Compound	Space group	System	Functional	Remark	Result	experiment
Sr2H3I	P-3m1	neutral Cu interstitial, 24-atom cell	HSE06 hybrid DFT	-	calculated widest band gap in the vicinity of the Fermi level 2.706 eV; calculated gap between the highest occupied and lowest unoccupied levels 0.000 eV	-
ordered Si0.5Ge0.5	#156	-	DFT-LDA	-	calculated widest band gap in the vicinity of the Fermi level 0.324 eV; calculated gap between the highest occupied and lowest unoccupied levels 0.324 eV	Si0.5Ge0.5 (alloy, amorphous): optical gap 1.45 eV (film, hydrogenated a-Si,Ge:H, about 50 at.% Ge, glow discharge, Tauc plot)
Ga5AlN6 (gallium aluminum nitride)	#146	-	DFT (PBEsol)	-	calculated widest band gap in the vicinity of the Fermi level 2.243 eV; calculated gap between the highest occupied and lowest unoccupied levels 2.243 eV	-
ScB7N8	#8	-	DFT (PBE)	-	calculated widest band gap in the vicinity of the Fermi level 1.069 eV; calculated gap between the highest occupied and lowest unoccupied levels 1.069 eV	-
NbCoPb	Imm2	Fe substituting for Co, under +3% of biaxial strain in the (110) plane, 25% Fe	LDA (VWN)	-	calculated widest band gap in the vicinity of the Fermi level 0.479 eV; calculated gap between the highest occupied and lowest unoccupied levels 0.000 eV	-
MnSe	R-3m	neutral Se vacancy, 28-atom cell	r²SCAN+rVV10	-	calculated widest band gap in the vicinity of the Fermi level 1.120 eV; calculated gap between the highest occupied and lowest unoccupied levels 1.120 eV	undoped MnSe (NaCl type, Fm-3m): band gap 2.5 eV
LiC (lithium carbide)	#71	neutral interstitial carbon (C_i), cell size N_atoms = 32	r2SCAN meta-GGA	-	calculated widest band gap in the vicinity of the Fermi level 1.676 eV; calculated gap between the highest occupied and lowest unoccupied levels 1.676 eV	-
FeGa3 (iron trigallide)	#136	-	r2SCAN meta-GGA	-	calculated widest band gap in the vicinity of the Fermi level 0.550 eV; calculated gap between the highest occupied and lowest unoccupied levels 0.550 eV	-
LiMgN (lithium magnesium nitride)	#62	-	DFT (PBEsol)	-	calculated widest band gap in the vicinity of the Fermi level 2.292 eV; calculated gap between the highest occupied and lowest unoccupied levels 2.292 eV	LiMgN (alloy, Fm-3m): band gap 3.3 eV
Ge5SiAsP5	-	two-dimensional crystal	r2SCAN meta-GGA	-	calculated widest band gap in the vicinity of the Fermi level 1.894 eV; calculated gap between the highest occupied and lowest unoccupied levels 1.894 eV	-
AlCl3 (aluminum chloride)	-	silicon substituting for aluminum (Si_Al) in a sheet, on 1 of 8 sublattice sites	HSE03	-	calculated widest band gap in the vicinity of the Fermi level 3.061 eV; calculated gap between the highest occupied and lowest unoccupied levels 1.036 eV; total magnetization of the cell 1 Bohr magnetons; max. atomic spin moment ms 0.317 Bohr magnetons	-
α-Si3N4	P31c	neutral N vacancy (site 2 of 4), 28-atom cell	WC	-	calculated widest band gap in the vicinity of the Fermi level 2.379 eV; calculated gap between the highest occupied and lowest unoccupied levels 0.000 eV	undoped Si3N4 (P31c): optical gap 5.6 eV (powder, diffuse reflectance edge)
Al4Se3S	P3m1	Sn substituting for Al (site 1 of 4), 1 in 16	DFT (PBE)	-	calculated widest band gap in the vicinity of the Fermi level 0.840 eV; calculated gap between the highest occupied and lowest unoccupied levels 0.000 eV	-
Ba3ZrSnO7 (barium zirconium tin oxide)	#107	neutral vacancy on the oxygen sublattice (V_O) (next to 1 Sn), cell size N_atoms = 24	HSE06@PBE	-	calculated widest band gap in the vicinity of the Fermi level 1.725 eV; calculated gap between the highest occupied and lowest unoccupied levels 1.725 eV	-
GeSi2N4	P21/m	-	HSE06 hybrid DFT	-	calculated widest band gap in the vicinity of the Fermi level 4.929 eV; calculated gap between the highest occupied and lowest unoccupied levels 4.929 eV	-
MgSiO3	R32	-	AM05	-	calculated widest band gap in the vicinity of the Fermi level 4.674 eV; calculated gap between the highest occupied and lowest unoccupied levels 4.674 eV	MgSiO3 (enstatite, Pbca): band gap 8.8 eV (300 K, normal-incidence specular reflectance)
Rb2MnS2	Ibam	Ba substituting for Rb, 12.5% Ba	DFT (PBEsol)	-	calculated widest band gap in the vicinity of the Fermi level 0.844 eV; calculated gap between the highest occupied and lowest unoccupied levels 0.000 eV	-
ZrGeTe4	Cmc21	neutral Te vacancy (site 1 of 4), 36-atom cell	DFT (PBEsol)	-	calculated widest band gap in the vicinity of the Fermi level 0.484 eV; calculated gap between the highest occupied and lowest unoccupied levels 0.484 eV	ZrGeTe4 (Cmc21): optical gap 0.5 eV (roughly, an indirect gap, at room temperature, from a Tauc plot, on bulk flakes)
Ga8Se7S	P3m1	-	DFT-LDA	-	calculated widest band gap in the vicinity of the Fermi level 0.761 eV; calculated gap between the highest occupied and lowest unoccupied levels 0.761 eV	-
GaAlAs2	P1	neutral Al vacancy (site 2 of 3), 24-atom cell	HSE06 hybrid DFT	doubtful: the moment doesn't fit the electron count, so bands are partly filled on this k-mesh	calculated widest band gap in the vicinity of the Fermi level 0.800 eV; calculated gap between the highest occupied and lowest unoccupied levels 0.000 eV; total magnetization of the cell 0.500 Bohr magnetons; max. atomic spin moment ms 0.157 Bohr magnetons	-
GeSi5	#12	arsenic substituting for silicon (As_Si) (site 2 of 5), on 1 of 30 sublattice sites	GFN1-xTB (tight binding)	-	calculated widest band gap in the vicinity of the Fermi level 0.243 eV; calculated gap between the highest occupied and lowest unoccupied levels 0.000 eV	-
AlF3 (aluminum fluoride)	#63	neutral vacancy on the fluorine sublattice (V_F) (site 4 of 4), cell size N_atoms = 24	HSE06@PBE	-	calculated widest band gap in the vicinity of the Fermi level 5.911 eV; calculated gap between the highest occupied and lowest unoccupied levels 2.225 eV; total magnetization of the cell 1 Bohr magnetons; max. atomic spin moment ms 0.100 Bohr magnetons	undoped AlF3 (R-3c): band gap 11.0 eV (approximate value)
HfSi3O8	#10	-	rSCAN	-	calculated widest band gap in the vicinity of the Fermi level 2.263 eV; calculated gap between the highest occupied and lowest unoccupied levels 2.263 eV	-
LaSi2TaO8	#119	germanium substituting for silicon (Ge_Si) (site 2 of 2), on 1 of 6 sublattice sites	HSE06@PBE	-	calculated widest band gap in the vicinity of the Fermi level 4.745 eV; calculated gap between the highest occupied and lowest unoccupied levels 4.745 eV	-